{"compound": "B20 ruthenium monosilicide", "method": "MACE-MPA-0 (machine-learned potential)", "bulk modulus B [GPa]": 195}
{"compound": "YAlO3", "space_group": "R32", "method": "MACE-MPA-0 (machine-learned potential)", "bulk modulus B [GPa]": 174, "experiment": "YAlO3 (Pnma): bulk modulus = 200.4 GPa"}
{"compound": "Ni6FeMn", "space_group": "P4/mmm, no. 123", "method": "PET-OMat-S (machine-learned potential)", "bulk modulus B [GPa]": 172}
{"compound": "MoZrTi2S8", "space_group": "C2/m, no. 12", "method": "GFN1-xTB (tight binding)", "bulk modulus B [GPa]": 27}
{"compound": "RhW", "space_group": "P4/mmm, no. 123", "method": "RPBE", "bulk modulus B [GPa]": 287}
{"compound": "Cd3ScC", "space_group": "Pm-3m, no. 221", "system": "using the ScAg3C cell parameters", "method": "DFT-LDA", "remark": "doubtful", "bulk modulus B [GPa]": 186}
{"compound": "wurtzite gallium(III) arsenide", "space_group": "P63mc, no. 186", "method": "DFT (PBEsol)", "bulk modulus B [GPa]": 69, "experiment": "GaAs (cubic, F-43m): bulk modulus = 75 GPa"}
{"compound": "CuSnO2", "space_group": "P4mm", "method": "rVV10", "bulk modulus B [GPa]": 40}
{"compound": "calcite-type gallium borate", "method": "MACE-MPA-0 (machine-learned potential)", "bulk modulus B [GPa]": 185}
{"compound": "ordered Mg0.5Zn0.5O", "space_group": "P3m1, no. 156", "method": "DFT (PBE)", "bulk modulus B [GPa]": 122}
{"compound": "Co3Ni", "space_group": "Pm-3m, no. 221", "method": "r2SCAN meta-GGA", "bulk modulus B [GPa]": 214}
{"compound": "ScGaO3", "space_group": "R32, no. 155", "method": "DFT (PBEsol)", "bulk modulus B [GPa]": 200}
{"compound": "Sn4RuIn", "space_group": "I4/mcm, no. 140", "method": "SevenNet-l3i5 (machine-learned potential)", "bulk modulus B [GPa]": 55}
{"compound": "Cr (chromium metal)", "space_group": "Im-3m, no. 229", "method": "DFT (PBE)", "bulk modulus B [GPa]": 266, "experiment": "bulk modulus = 162.79 GPa (298 K)"}
{"compound": "Li3Sb (lithium antimonide)", "space_group": "P4/mmm, no. 123", "method": "DFT-LDA", "bulk modulus B [GPa]": 35}
{"compound": "Y2HfTiO7", "space_group": "Cm", "method": "SevenNet-l3i5+D3(BJ) (machine-learned potential)", "bulk modulus B [GPa]": 112}
{"compound": "Mg6ZnO7", "space_group": "C2/m", "method": "rigid-ion Morse (force field)", "bulk modulus B [GPa]": 171}
{"compound": "ThGeSe", "space_group": "I4/mmm, no. 139", "method": "DFT (PBEsol)", "bulk modulus B [GPa]": 99}
{"compound": "SnCSi6", "space_group": "R3m, no. 160", "method": "PET-MAD-S 1.6 (machine-learned potential)", "bulk modulus B [GPa]": 96}
{"compound": "TaTi2Co8Ni", "space_group": "Pmm2", "method": "MACE-MPA-0 (machine-learned potential)", "bulk modulus B [GPa]": 206}
{"compound": "Bi5Sb3", "space_group": "R3m, no. 160", "method": "PET-OMAD-S (machine-learned potential)", "bulk modulus B [GPa]": 37}
{"compound": "fluorite-type cobalt disilicide", "space_group": "Fm-3m, no. 225", "method": "SCAN", "bulk modulus B [GPa]": 196, "experiment": "CoSi2 (Fm-3m): bulk modulus = 158 GPa (298 K, 660 A film on Si(100), from fitted C11 and C12, Brillouin scattering)"}
{"compound": "WNb", "space_group": "Cmmm, no. 65", "method": "PET-MAD-S 1.6 (machine-learned potential)", "bulk modulus B [GPa]": 174}
{"compound": "CdCuO2", "space_group": "R3m", "method": "MACE-MPA-0 (machine-learned potential)", "bulk modulus B [GPa]": 100}
{"compound": "Sn3Sr2BaO9", "space_group": "P-3m1, no. 164", "method": "rigid-ion Morse (force field)", "bulk modulus B [GPa]": 155}
{"compound": "Ca2GeO4 (calcium orthogermanate)", "space_group": "Pbam, no. 55", "method": "MACE-MPA-0 (machine-learned potential)", "bulk modulus B [GPa]": 124}
{"compound": "MoNbCo6", "space_group": "P4/mmm", "method": "PET-OMat-S (machine-learned potential)", "bulk modulus B [GPa]": 215}
{"compound": "Te (tellurium)", "space_group": "P3121, no. 152", "method": "r2SCAN meta-GGA", "bulk modulus B [GPa]": 17, "experiment": "bulk modulus = 23 GPa (298 K, isothermal)"}
{"compound": "SnSi5", "space_group": "P3m1, no. 156", "system": "using the GeSi5 cell parameters", "method": "DFT (PBE)", "bulk modulus B [GPa]": 103}
{"compound": "AlCuCo2", "space_group": "P4/mmm, no. 123", "method": "DFT (PBE)", "bulk modulus B [GPa]": 173}
{"compound": "face-centered cubic cobalt", "method": "DFT (PBEsol)", "bulk modulus B [GPa]": 241, "experiment": "bulk modulus = 182 GPa (300 K)"}
{"compound": "RuNi", "space_group": "P4/mmm, no. 123", "system": "using the NiFe cell parameters", "method": "r2SCAN meta-GGA", "bulk modulus B [GPa]": 404}